Calculated properties

| Compound | Space group | Case | measured | Functional | Computed smallest valence-to-conduction band separation at the same k-point [eV] |
|---|---|---|---|---|---|
| cyanospinel K2Hg(CN)4 | - | - | - | HSE06+D3 | 7.56 |
| AgPd(IO3)3 | P-1 | on the r2SCAN structure | - | LAK | 2.06 |
| vysotskite (PdS) | - | - | band gap = 1.6 eV (approximate, n-type) | HSE06+D3 | 1.14 |
| pseudobrookite MgTi2O5 | - | on the r2SCAN structure | band gap = 3.6 eV (298 K) | r²SCAN0 | 5.61 |
| Li2In2GeS6 | Cc | on the r2SCAN structure | band gap = 3.45 eV | B3LYP | 3.45 |
| cubic Rb2TeI6 | - | on the r2SCAN+rVV10 structure | - | DFT-HSE06 | 2.10 |
| Pb2Nb2O3(SeO3)4 | C2/c | - | - | HSE06, corrected for spin-orbit coupling | 4.03 |
| InPS4 | I-4 | on the r2SCAN structure | band gap = 3.44 eV | DD-RSH-CAM with spin-orbit coupling | 4.36 |
| CoCr2O4 spinel | - | - | band gap = 2.5 eV (single crystal, 10 K, optical conductivity onset from reflectivity) | B3LYP | 4.00 |
| Co3S4 | Fd-3m | - | - | B3LYP | 2.54 |
| MoF5 | C2/m | - | - | BEEF-vdW | 0.46 |
| tetragonal BaTiO3 | P4mm | - | smallest direct gap = 3.05 eV (298 K, optical absorption) | HSEsol | 3.72 |